GaN was studied in AM05, where its volume equals 11.3 Å³/atom. As measured, GaN (P63mc) has a volume of 11.52 Å³/atom (diffraction).